Simulation summary

* Rh₂NiCu₅ (C2/m, #12): PBEsol ΔE_f 0.12 eV per atom
* La₂Fe₂CoPtB₄ (C222, #21), [001] axis strained uniaxially by -1.5%: r2SCAN longest B–neighbour distance in the first coordination sphere 2.109 angstrom, mean ε_trans 0.369 %
* NaRuS₃ (R-3, #148): r2SCAN density of states within about 0.2 eV of the Fermi energy 0.348 states/eV per atom
* InGa₃P₂Sb₂ (Cmm2, #35), P1-ordered: HSE06 calculated electronic band gap 0.57 eV
* Sr₂Ca₂Sb₂Se (I4/mmm, #139): GLLB-SC average electron effective mass 0.34 m_0
* Li₂ScAlO₄ (R-3m, #166): rigid-ion Morse (force field) volume per atom 11.5 Å³ per atom
* Au₂HgSiS₃Se (Cm, #8), using the Ag₂HgSiS₃Se cell parameters: r2SCAN polycrystalline shear wave velocity 1.165 km s⁻¹, θ_D from elastic constants 137.6 K
* KNaZnO₂ (C2/m, #12): PBEsol volume per atom 15.1 Å³ per atom [measured: KNaZnO2 (P21/c): volume = 15.13 Å³/atom (diffraction)]
* RaSrCaFeSe₆ (F-43m, #216): r2SCAN+rVV10 ΔE_f -1.21 eV per atom
* LiCrS₂ (C2/m, #12): optB88-vdW (remark: doubtful: it includes the strain energy of another functional's geometry) ΔE_f -1.18 eV per atom
* MgCrF₆ (R-3, #148): PBEsol volume per atom 12.4 Å³ per atom [measured: volume = 12.29 Å³/atom (diffraction)]
* SiGe₈C₇ (P3m1, #156): HSE06 calculated electronic band gap 0.00 eV
* Pd₉Ni₂Au (P4/mmm, #123), at p = 9 GPa: r2SCAN density of states within about 0.4 eV of the Fermi energy 1.159 states/eV per atom, spin polarization around the Fermi energy -46.73 %, largest local magnetic moment (spin contribution) 1.009 Bohr magnetons
* C3H9BrSn (P21/m): r2SCAN+D3(BJ) mass density 2.377 g/cc, avg. NN distance r_NN 1.270 angstrom, lattice constant a 6.274 angstrom, unit cell dimension b 7.931 angstrom, c-axis length 6.844 angstrom, conventional unit cell angle β 90.76 °
* SbNO (I2₁2₁2₁, #24): r2SCAN volume per atom 20.0 Å³ per atom
* Co₇Cu (Fm-3m, #225): BEEF-vdW density of states within about 0.2 eV of the Fermi energy 1.216 states/eV per atom, spin polarization around the Fermi energy -78.81 %, shear modulus (VRH average) 78.76 GPa, VRH Young's modulus 206.0 GPa, elastic tensor component C11 234.1 GPa, elastic tensor component C12 151.2 GPa
* Au₃Ga₃Se₄Te₂ (Cm, #8), using the In₃Ga₃Se₄Te₂ cell parameters: r2SCAN+D3(BJ) density of states within about 0.4 eV of the Fermi energy 0.325 states/eV per atom
* Li₄Cl₂IBr (I-4, #82): PET-OMAD-S+D3(BJ) (machine-learned potential) ΔE_f -1.76 eV per atom
* LiGeBiSe3 (P3m1), P3m1 order with 33% unlike pairs: r2SCAN volume per atom 24.0 Å³ per atom
* 2H delafossite CuAlO₂, +0.5% (10-10) biaxial strain: AM05 calculated minimum direct energy gap 2.574 eV
* InAlSe2 (I-42d), at 1 GPa: HSE06 volume change -3.985 %
* InAl₃BN₅ (R3m, #160): r2SCAN calculated electronic band gap 1.43 eV
* Ti₃Si₅C₈ (P3m1, #156): PET-OMAD-S (machine-learned potential) volume per atom 11.3 Å³ per atom
* Ca₂Pt₂GaSn₃ (Cm, #8): PET-OMAD-S (machine-learned potential) shear modulus (VRH average) 34.19 GPa, VRH Young's modulus 88.38 GPa, ν (Hill average) 0.293, longitudinal acoustic velocity (polycrystalline average) 3.659 km s⁻¹, polycrystalline shear wave velocity 1.981 km s⁻¹, θ_D from elastic constants 237.2 K
* YIn₂AlAs₄ (I4/mmm, #139): r2SCAN volume per atom 22.5 Å³ per atom
* Cu₂CdIn₂Se₅ (Cm, #8), -0.8% (001) biaxial strain: PBEsol calculated electronic band gap 0.00 eV
* C₂Cl₄N₃P (Cmcm, #63): LDA (remark: doubtful) hole effective mass m_h* harmonically averaged over directions 2.317 m_0
* Ba2GeSe4 (P21/m): LC-ωPBE calculated minimum direct energy gap 7.230 eV
* Cd₅S₄Se (I4/m, #87), [001] axis strained uniaxially by +2%: HSE06 calculated minimum direct energy gap 1.261 eV, median photon energy hν for optical transitions 5.322 eV
* BaK₂GeSSe₃ (P1, #1): BEEF-vdW (remark: doubtful) average electron effective mass 0.36 m_0
* LaTiAgN (Cmcm), on the lattice of LaZrAgN: PBEsol density of states within about 0.2 eV of the Fermi energy 0.823 states/eV per atom
* SrZrSbAsO₈ (Cm, #8): HSE06 volume per atom 15.9 Å³ per atom